Formula  Space group  Case  experimental value  Theory  Remark  Result
Sr₃CaAl₈ intermetallic  Cm  neutral V_Al defect (site 2 of 4), 36-atom supercell  -  r2SCAN+SOC  -  density of states N(E) averaged over approximately EF ± 0.4 eV 0.468 states/eV per atom
ZrMoN2  P-6m2  neutral N vacancy (next to 2 Mo and 3 Zr), 32-atom cell  -  r²SCAN  -  density of states N(E) averaged over approximately EF ± 0.4 eV 0.410 states/eV per atom
TaW₃S₃Se₅  P1  -  -  LDA  -  density of states N(E) averaged over approximately EF ± 0.4 eV 0.293 states/eV per atom
cubic Laves phase SmRh₂  -  -  -  r²SCAN  -  density of states N(E) averaged over approximately EF ± 0.4 eV 1.972 states/eV per atom; near-EF spin polarization 72.30 %; maximum local spin moment 5.522 μB
Pt₇Ag₆ intermetallic  R3̄m  neutral Ag_Pt defect (6-fold site), 52-atom supercell  -  r²SCAN  -  density of states N(E) averaged over approximately EF ± 0.4 eV 0.480 states/eV per atom
Ta₄MoSi₃C₈  P3m1  -  -  GGA-PBEsol  -  density of states N(E) averaged over approximately EF ± 0.4 eV 0.426 states/eV per atom
Ca₂PdCuAl₄ intermetallic  Amm2  neutral V_Pd defect, 32-atom supercell  -  SOGGA11  -  density of states N(E) averaged over approximately EF ± 0.4 eV 0.396 states/eV per atom
BaAu₂AlSn intermetallic  P4/nmm  neutral Sn_Au defect (9-fold site), 30-atom supercell  -  SOGGA  doubtful: a label or description may not fit the structure that was computed  density of states N(E) averaged over approximately EF ± 0.4 eV 0.503 states/eV per atom
Yb₇Au₃ intermetallic  P6₃mc  neutral Ybᵢ defect, 40-atom supercell  -  v2-sregTM  -  density of states N(E) averaged over approximately EF ± 0.4 eV 0.644 states/eV per atom
ScPtGe  Pnma  neutral Pt interstitial, 24-atom cell  -  HSE  -  density of states N(E) averaged over approximately EF ± 0.4 eV 0.247 states/eV per atom
Sc₆Au₅Ga intermetallic  Cmmm  -  -  r2SCAN+SOC  -  density of states N(E) averaged over approximately EF ± 0.4 eV 0.627 states/eV per atom
La₃Rh₂ intermetallic  R3̄  -  -  GGA-PBEsol  -  density of states N(E) averaged over approximately EF ± 0.4 eV 0.812 states/eV per atom
Ba2PtZn2  C2/m  Pd substituting for Pt, 1 in 6  -  GGA-PBEsol  -  density of states N(E) averaged over approximately EF ± 0.4 eV 0.626 states/eV per atom
Sc5Se4  I4/m  -  -  r²SCAN  -  density of states N(E) averaged over approximately EF ± 0.4 eV 0.806 states/eV per atom
Hf₃Rh₂Al₃ intermetallic  P6̄2m  -  -  GGA-PBEsol  -  density of states N(E) averaged over approximately EF ± 0.4 eV 0.507 states/eV per atom
niobium cobalt boride NbCoB₂  Pnma  Rh_Co defect, 1 out of 8  -  r²SCAN  -  density of states N(E) averaged over approximately EF ± 0.4 eV 0.500 states/eV per atom
Ag7In6  R-3m  -  -  r2SCAN+SOC  doubtful  density of states N(E) averaged over approximately EF ± 0.4 eV 0.337 states/eV per atom
Ru6NiCu2Al5  P4mm  Fe substituting for Ru (site 3 of 6), 16.7% Fe  -  HSE12s  doubtful: the cell isn't fully relaxed  density of states N(E) averaged over approximately EF ± 0.4 eV 0.335 states/eV per atom; near-EF spin polarization 1.42 %; total spin magnetic moment of the cell 2.805 μB; maximum local spin moment 3.427 μB
Ru2Al3  I4/mmm  Pt substituting for Al (next to 6 Al and 8 Ru), 3.7% Pt  -  r²SCAN  -  density of states N(E) averaged over approximately EF ± 0.4 eV 0.274 states/eV per atom
Ca₂Zn₄Ga₃Al intermetallic  C222  Ge_Ga defect (5-fold site), 1 out of 9  -  GGA-PBEsol  -  density of states N(E) averaged over approximately EF ± 0.4 eV 0.309 states/eV per atom
Fe3Al  Fm-3m  -  ordered moment = 1.5 μB (for Fe)  GGA-PBEsol  -  density of states N(E) averaged over approximately EF ± 0.4 eV 1.049 states/eV per atom; near-EF spin polarization -18.10 %; maximum local spin moment 2.346 μB
iron nickel boride Fe₅NiB₆  Amm2  neutral V_Fe defect (site 1 of 3), 36-atom supercell  -  GGA-PBEsol  -  density of states N(E) averaged over approximately EF ± 0.4 eV 0.653 states/eV per atom; near-EF spin polarization -32.71 %; total spin magnetic moment of the cell 10.84 μB; maximum local spin moment 1.129 μB
tantalum niobium molybdenum phosphide TaNbMo₄P₆  P6̄m2  -  -  r²SCAN  -  density of states N(E) averaged over approximately EF ± 0.4 eV 0.430 states/eV per atom
IrCoNi4Al6  I4mm  -  -  r2SCAN+rVV10  -  density of states N(E) averaged over approximately EF ± 0.4 eV 0.466 states/eV per atom
Ba₂PdAu₃Zn₄ intermetallic  P4̄m2  -  -  r2SCAN+SOC  -  density of states N(E) averaged over approximately EF ± 0.4 eV 0.437 states/eV per atom
Mn₄GaAl₃ intermetallic  Pmmm  neutral V_Mn defect (next to 8 Al and 4 Mn), 32-atom supercell  -  GGA-PBEsol  -  density of states N(E) averaged over approximately EF ± 0.4 eV 0.602 states/eV per atom; near-EF spin polarization -33.94 %; total spin magnetic moment of the cell 34.18 μB; maximum local spin moment 2.399 μB
Ni₄Co₈Pd₃Pt intermetallic  P3m1  -  -  GGA-PBEsol  -  density of states N(E) averaged over approximately EF ± 0.4 eV 1.067 states/eV per atom; near-EF spin polarization -56.94 %; polycrystalline shear modulus in the Voigt-Reuss-Hill approximation 98.24 GPa; Hill-averaged Young's modulus 257.5 GPa; c11 382.6 GPa; c12 164.9 GPa
scandium silicide Sc₂Si₃  Fdd2  Ta_Sc defect, 1 out of 12  -  r2SCAN+SOC  -  density of states N(E) averaged over approximately EF ± 0.4 eV 0.358 states/eV per atom
fluorite-type CoSi₂  -  Ti_Co defect, 1 out of 8  -  HSE  -  density of states N(E) averaged over approximately EF ± 0.4 eV 0.206 states/eV per atom
calcium gallium antimonide Ca₄GaSb  P4/mmm  neutral Ga_Sb defect, 24-atom supercell  -  PBEsol+D3(BJ)  -  density of states N(E) averaged over approximately EF ± 0.4 eV 0.655 states/eV per atom
ZnCu intermetallic  Fd3̄m  -  -  optB88-vdW  -  density of states N(E) averaged over approximately EF ± 0.4 eV 0.267 states/eV per atom
Hf₃PTe₃  P2₁/m  -  -  HSE  -  density of states N(E) averaged over approximately EF ± 0.4 eV 0.296 states/eV per atom